Calculated properties

G0W0 from r2SCAN, with spin-orbit coupling where it matters, at 300 K run on thorium tantalum oxide (ThTa2O7) (C2/m, No. 12) finished: density-of-states mass of the electrons by G0W0 = 2.07 mₑ
AMSET without the carriers' screening of phonons (r2SCAN's bands fitted to HSE06's, with spin-orbit coupling) run on strontium bismuth oxide (SrBi2O6) (P-31m, No. 162) finished: share of polar phonons in the pure crystal's scattering of electrons at 900 K = 98 %, ratio of the best axis's peak power factor with electrons at 900 K by AMSET to the worst axis's at that doping = 1.7, peak power factor with electrons at 900 K by AMSET along the best axis = 2.5 μW/(cm K²), conductivity with 10¹⁹ electrons per cm³ at 900 K by AMSET = 11 S/cm, mobility with 10¹⁹ electrons per cm³ at 900 K by AMSET = 7 cm²/(V s)
derived from displacements and Berry phases for the dielectric response (r2SCAN) run on Gd3YO6 (R-3) finished: lowest polar vibration = 217 cm⁻¹
AMSET without the carriers' screening of phonons (r2SCAN's bands fitted to HSE06's, with spin-orbit coupling) run on Bi2AgSe3Cl (P2_1/m, No. 11) finished: share of polar phonons in the pure crystal's scattering of electrons at 900 K = 95 %, ratio of the best axis's peak power factor with electrons at 900 K by AMSET to the worst axis's at that doping = 6.4, peak power factor with electrons at 900 K by AMSET along the best axis = 12.1 μW/(cm K²), conductivity with 10¹⁹ electrons per cm³ at 900 K by AMSET = 12 S/cm, mobility with 10¹⁹ electrons per cm³ at 900 K by AMSET = 7 cm²/(V s)
r2SCAN+U run on copper magnesium oxide (Cu3MgO4) (P4_2/m, No. 84) finished: volume = 10.1 Å³ per atom
DFT-HSE06 run on GdScO3 (gadolinium scandium oxide) (Pnma, No. 62) (remark: without scattering by spins) finished: lattice thermal conductivity along a at 300 K by the Boltzmann equation in HSE06 = 3.74 W/(m K), lattice thermal conductivity along b at 300 K by the Boltzmann equation in HSE06 = 3.60 W/(m K), lattice thermal conductivity along c at 300 K by the Boltzmann equation in HSE06 = 4.17 W/(m K), mean lattice thermal conductivity with one isotope of each element at 300 K by the Boltzmann equation in HSE06 = 3.86 W/(m K), lattice thermal conductivity in its best direction at 300 K by the Boltzmann equation in HSE06 = 4.17 W/(m K) [measured: thermal conductivity 3.5 W/(m K) (350 K, 3-omega)]
DFT-r2SCAN run on barium tin antimonide (Ba4SnSb) (I4mm, No. 107) finished: density = 4.90 g/cm³, energy above competing phases = 76 meV/atom, cohesive energy = 3.19 eV/atom, states at Fermi level = 0.47 per eV per atom
Meep, on r2SCAN+U with the gap of HSE06 run on Mn2V3O8 (Pca21), gap: HSE06, wavelength: 248, period: 100, width: 30, height: 150 finished: wire-grid extinction ratio at 248 nm = 11.9 dB, wire-grid transmittance at 248 nm = 66 %
DFT-HSE06 run on WLaBO6 (P2_1, No. 4) finished: lattice thermal conductivity along a at 300 K by the Boltzmann equation in HSE06 = 1.73 W/(m K), lattice thermal conductivity along b at 300 K by the Boltzmann equation in HSE06 = 4.16 W/(m K), lattice thermal conductivity along c at 300 K by the Boltzmann equation in HSE06 = 1.45 W/(m K), free path beyond which half of the heat is carried at 300 K by the Boltzmann equation in HSE06 = 3.7 nm, mean lattice thermal conductivity with one isotope of each element at 300 K by the Boltzmann equation in HSE06 = 2.50 W/(m K), share of the heat-carrying phonons' scattering that is by four-phonon collisions at 300 K by the Boltzmann equation in HSE06 = 10.1 %
DFT-r2SCAN run on CuNH3Cl (I2_13, No. 199) finished: volume = 12.2 Å³ per atom [measured: volume 12.41 Å³/atom (146 K, diffraction)]
DFT-r2SCAN run on Pd3Ag4 intermetallic (Immm, No. 71) finished: resistivity at 300 K of a square wire 8 nm wide in r2SCAN, with any correction for spin-orbit coupling = 10.9 μΩ cm, Drude lifetime of the electrons at 300 K in r2SCAN, with any correction for spin-orbit coupling = 52.5 fs, phonon-limited resistivity at 77 K by Ziman's formula in r2SCAN, with any correction for spin-orbit coupling = 0.43 μΩ cm, plasma energy in r2SCAN = 6.19 eV, rise of the phonon-limited resistivity with temperature at 300 K in r2SCAN, with any correction for spin-orbit coupling = 0.352 % per K, ratio of the highest to the lowest resistivity by direction in r2SCAN, with any correction for spin-orbit coupling = 1.74
r2SCAN+U run on Ni4Zn3Sb2O12 (C2/c, No. 15), (001) surface plane finished: surface energy = 1.20 J/m²
DFT-r2SCAN run on 6H-perovskite Os2Ba3LiO9 finished: energy of formation = -2.19 eV per atom
DFT-r2SCAN run on Ti6Ge5 (Ibam) finished: net moment = 0.00 μB per atom
DFT-HSE06 run on bismuth indium telluride (BiInTe) (Pnma, No. 62) finished: theoretical band gap = 1.07 eV
Meep, on r2SCAN run on zirconium titanium arsenide (ZrTiAs2) (P-3m1, No. 164) finished: wire-grid extinction ratio at 365 nm = 28.6 dB, wire-grid transmittance at 365 nm = 65 %
DFT-r2SCAN run on Na4Tl intermetallic (I4/m, No. 87) (remark: the magnetic order is undecided) finished: largest atomic moment = 0.14 μB, magnetisation = 0.02 T, size of the spin polarisation at Fermi level = 19 %, lead of parallel spins over the best other order = 3 meV per magnetic atom
Boltzmann equation in PET-MAD, on a structure that the potential relaxed and DFT didn't run on lutetium scandium oxide (Lu3ScO6) (R-3, No. 148), temperature: 300, grain: 20 finished: mean lattice thermal conductivity in grains of 20 nm at 300 K by the Boltzmann equation in a learned potential = 2.85 W/(m K)
DFT-r2SCAN run on palladium gallium arsenide (Pd5GaAs) (P4/mmm, No. 123) finished: shear modulus = 65 GPa, Young's modulus = 173 GPa
r2SCAN+rVV10 run on In3Se4 (I-42m) finished: volume = 30.5 Å³ per atom
DFT-r2SCAN run on HfSrGeO5 (C2/c, No. 15) (remark: without LO-TO splitting) finished: top optical phonon = 867 cm⁻¹
DFT-r2SCAN run on Fe5Al4 intermetallic (I4/mmm, No. 139) finished: width of the hyperbolic range of photon energy = 0.00 eV, chroma C* = 2, lightness L* = 76, redness a* = 1, yellowness b* = -1, least plasma energy over polarisations = 4.77 eV
DFT-r2SCAN run on La2Al3Sn intermetallic (Pmm2, No. 25) finished: bulk modulus = 66 GPa
DFT-HSE06 run on magnesium beryllium selenide (MgBe2Se3) (Cc, No. 9) finished: theoretical least direct gap = 3.84 eV, density = 3.90 g/cm³, energy above competing phases = 52 meV/atom
DFT-r2SCAN run on t-zirconium oxide finished: electronic permittivity by r2SCAN = 5.07 [measured: electronic permittivity 4.9 (tetragonal, orientation average)]
AMSET without the carriers' screening of phonons (r2SCAN's bands fitted to HSE06's, with spin-orbit coupling) run on ZnCu2SiTeS3 (Cm, No. 8) finished: share of polar phonons in the pure crystal's scattering of holes at 600 K = 94 %, ratio of the best axis's peak power factor with holes at 600 K by AMSET to the worst axis's at that doping = 19.8, peak power factor with holes at 600 K by AMSET along the best axis = 48.2 μW/(cm K²), conductivity with 10¹⁹ holes per cm³ at 600 K by AMSET = 18 S/cm, mobility with 10¹⁹ holes per cm³ at 600 K by AMSET = 11 cm²/(V s)
DFT (LDA) run on bismuth telluride (Bi3Te) (Pmmm, No. 47) finished: density = 9.72 g/cm³, energy above competing phases = 55 meV/atom, states at Fermi level = 0.62 per eV per atom
DFT-r2SCAN run on cesium chromium nitride (CsCrN2) (Fd-3m, No. 227) finished: root-mean-square Fermi velocity = 4.98 10⁵ m/s, plasma frequency along a = 3.02 eV, plasma frequency along b = 3.02 eV, plasma frequency along c = 3.02 eV
DFT-r2SCAN run on LiNa3TeO5 (P-1, No. 2) finished: density = 4.03 g/cm³, energy above competing phases = -5 meV/atom, cohesive energy = 3.88 eV/atom
r2SCAN+U, with independent particles run on KVO6S (P2_1/c, No. 14), gap: own, wavelength: 201, period: 104, width: 31, height: 156 finished: film's refractive index n at 201 nm = 1.70, film's extinction coefficient k at 201 nm = 0.68
r2SCAN+U run on cubic disodium tungstate finished: lattice thermal conductivity along a at 300 K by the Boltzmann equation in r2SCAN+U = 2.41 W/(m K), lattice thermal conductivity along b at 300 K by the Boltzmann equation in r2SCAN+U = 2.41 W/(m K), lattice thermal conductivity along c at 300 K by the Boltzmann equation in r2SCAN+U = 2.41 W/(m K), lattice thermal conductivity in its best direction at 300 K by the Boltzmann equation in r2SCAN+U = 2.41 W/(m K), free path beyond which half of the heat is carried at 300 K by the Boltzmann equation in r2SCAN+U = 10.7 nm, mean lattice thermal conductivity with one isotope of each element at 300 K by the Boltzmann equation in r2SCAN+U = 2.43 W/(m K)
DFT-r2SCAN run on LiPt7 intermetallic (Fm-3m, No. 225) finished: volume = 14.8 Å³ per atom [measured: volume 14.41 Å³/atom (diffraction)]